DFT results

tetragonal C10H6CaN4O4 (I41/amd, tetragonal) was studied in r2SCAN and r2SCAN+rVV10, where its ε∞ equals 2.70, its lattice contribution to the static dielectric constant equals 1.79, its refr. index equals 1.64, its Δn equals 0.173, its normal-incidence reflectivity from ε∞ equals 0.059 and its electronic contribution to the polarizability equals 23.2 Å³ per formula unit. hexagonal Ba3CaTiWO9 (P63mc, hexagonal) was studied in DFT-r2SCAN (remark: has imaginary modes), where its ε∞ equals 4.05, its refr. index equals 2.01, its Δn equals 0.024, its normal-incidence reflectivity from ε∞ equals 0.113, its electronic contribution to the polarizability equals 27.0 Å³ per formula unit and its highest polar LO phonon frequency equals 856 cm-1. Within DFT-r2SCAN, La2Hf2O7 (Cmc21) is found to have an ε∞ of 4.30, a lattice contribution to the static dielectric constant of 28.5, a refr. index of 2.07, a Δn of 0.046, a normal-incidence reflectivity from ε∞ of 0.122 and an electronic contribution to the polarizability of 20.0 Å³ per formula unit. rhombohedral NiTi(PO4)2 (R3, rhombohedral) was studied in DFT-HSE06, where its ε∞ equals 3.33, its refr. index equals 1.82, its Δn equals 0.012, its normal-incidence reflectivity from ε∞ equals 0.085 and its electronic contribution to the polarizability equals 14.9 Å³ per formula unit. Within r2SCAN and r2SCAN+rVV10, monoclinic MgZnSe2 (Cm, monoclinic) is found to have an ε∞ of 5.19, a lattice contribution to the static dielectric constant of 2.72, a refr. index of 2.28, a Δn of 0.032, a normal-incidence reflectivity from ε∞ of 0.152 and an electronic contribution to the polarizability of 13.5 Å³ per formula unit. Within DFT-HSE06, rhombohedral barium hexafluoroplumbate(IV) (R-3, rhombohedral) is found to have an ε∞ of 2.48, a refr. index of 1.58, a Δn of 0.054, a normal-incidence reflectivity from ε∞ of 0.050 and an electronic contribution to the polarizability of 9.51 Å³ per formula unit. beta-Si3N4 (P63/m) was studied in DFT-HSE06, where its ε∞ equals 3.93, its refr. index equals 1.98, its Δn equals 0.023, its normal-incidence reflectivity from ε∞ equals 0.109 and its electronic contribution to the polarizability equals 8.59 Å³ per formula unit. In experiments on Si3N4 (P63/m), the electronic permittivity is 4 and the refractive index is 2.05 (β, at 589 nm, least principal value, depends strongly on additives or impurities). Within DFT-HSE06, hexagonal Hf2N2Se (P63/mmc, hexagonal) is found to have an ε∞ of 8.07, a refr. index of 2.84, a Δn of 0.109, a normal-incidence reflectivity from ε∞ of 0.230 and an electronic contribution to the polarizability of 12.5 Å³ per formula unit. Within DFT-HSE06, tetragonal NbVO4 (I41md, tetragonal) is found to have an ε∞ of 5.62, a refr. index of 2.37, a Δn of 0.023, a normal-incidence reflectivity from ε∞ of 0.165 and an electronic contribution to the polarizability of 9.63 Å³ per formula unit. Within r2SCAN+U and HSE06, tetragonal MgFe(SeO4)2 (I-4m2, tetragonal) is found to have an ε∞ of 3.14, a lattice contribution to the static dielectric constant of 7.79, a refr. index of 1.77, a Δn of 0.116, a normal-incidence reflectivity from ε∞ of 0.077 and an electronic contribution to the polarizability of 13.9 Å³ per formula unit. orthorhombic BaLaCuTe2Se (Cmcm, orthorhombic) was studied in r2SCAN and r2SCAN+rVV10, where its ε∞ equals 7.65, its lattice contribution to the static dielectric constant equals 6.82, its refr. index equals 2.77, its Δn equals 0.106, its normal-incidence reflectivity from ε∞ equals 0.220 and its electronic contribution to the polarizability equals 30.3 Å³ per formula unit. Within DFT-HSE06, hexagonal Ca10Si3O12(SO4)3F2 (P-6, hexagonal) is found to have an ε∞ of 2.69, a refr. index of 1.64, a Δn of 0.006, a normal-incidence reflectivity from ε∞ of 0.059 and an electronic contribution to the polarizability of 45.6 Å³ per formula unit. orthorhombic CaVSi4O11 (Pna21, orthorhombic) was studied in DFT-HSE06, where its ε∞ equals 2.29, its refr. index equals 1.51, its Δn equals 0.018, its normal-incidence reflectivity from ε∞ equals 0.042 and its electronic contribution to the polarizability equals 18.7 Å³ per formula unit. Within DFT-r2SCAN, triclinic Ca5Ge3O11 (P-1, triclinic) is found to have an ε∞ of 3.16, a lattice contribution to the static dielectric constant of 7.80, a refr. index of 1.78, a Δn of 0.031, a normal-incidence reflectivity from ε∞ of 0.078 and an electronic contribution to the polarizability of 25.9 Å³ per formula unit. α-VTeO4 was studied in r2SCAN+U+rVV10 and HSE06, where its ε∞ equals 4.47, its lattice contribution to the static dielectric constant equals 7.31, its refr. index equals 2.12, its Δn equals 0.127, its normal-incidence reflectivity from ε∞ equals 0.128 and its electronic contribution to the polarizability equals 9.94 Å³ per formula unit. Within DFT-HSE06, triclinic C8H11NO7 (P-1, triclinic) is found to have an ε∞ of 2.74, a refr. index of 1.66, a Δn of 0.350, a normal-incidence reflectivity from ε∞ of 0.061 and an electronic contribution to the polarizability of 19.4 Å³ per formula unit.